K3Cu3Th2S7 (Cmcm, orthorhombic) by DFT (PBE) -> lattice constant a 4.074 angstrom, unit cell dimension b 14.430 angstrom, lattice parameter c 24.729 angstrom
BaAg2SnS4 (I222) by RPBE -> lattice constant a 6.915 angstrom, unit cell dimension b 7.699 angstrom, lattice parameter c 8.423 angstrom; vs observed: a = 6.885, b = 7.122, c = 8.136 Å (single crystal, single-crystal X-ray diffraction, on the paper's own axes)